Computed values

Compound & Symmetry & System & Method & Remark & Result & measured \\
\hline
caesium oxide & P4₂/mnm & - & HSE06 & - & calculated smallest direct gap 1.673 eV & Cs2O (R-3m): smallest direct gap 2.2 eV (powder, 4.2 K, optical absorption) \\
Heusler MnCo₂Sn & - & +3% isotropic strain within the (001) plane & r2SCAN & without LO-TO splitting & highest zone-center phonon 237 cm-1 & - \\
Ca-Mg compound Ca₃Mg & Pm3̄m & - & HSE06 & - & density of states within about 0.2 eV of the Fermi level 0.892 states/eV per atom; mean Fermi velocity 4.593 10⁵ m/s & - \\
RbKSc₂S₄ (rubidium potassium scandium sulfide) & P6̄m2 & - & r2SCAN & - & lattice constant a 3.834 Å; lattice constant c 14.86 Å; density 3.008 g/cm³; mean distance to the nearest neighbour 2.765 Å & - \\
CoPt8 & I4/mmm & - & PBEsol & - & volume 15 Å³/atom & - \\
Cs₂NaAlBr₃F₃ & Fmm2 & - & r2SCAN & - & density 3.694 g/cm³; mean distance to the nearest neighbour 2.420 Å; lattice constant a 8.173 Å; lattice constant b 11.12 Å; lattice constant c 12.11 Å; mean distance from F to its nearest neighbour 1.710 Å & - \\
Sr₂CaSbBr₃ & P4/mmm & - & PBEsol & - & static dielectric constant 16 & - \\
Zn₄Pb₂Se₄TeS & Cm & - & mBJ & - & calculated band gap 2.0 eV & - \\
TlNbO₄ (thallium niobium oxide) & P2/c & - & GW (G₀W₀@HSE06) & - & calculated smallest direct gap 4.108 eV & - \\
Heusler VRu₂Ga & - & - & MS-PBEl & - & density of states within about 0.2 eV of the Fermi level 0.110 states/eV per atom & - \\
Sr-Zn-Cd-Bi compound Sr₄ZnCdBi₄ & Cm & - & HISS & - & volume 35 Å³/atom & - \\
Cu2HgSnTe4 & I-42m & +2.25% shear strain between [110] and [001] & PBEsol & without LO-TO splitting & highest zone-center phonon 185 cm-1 & - \\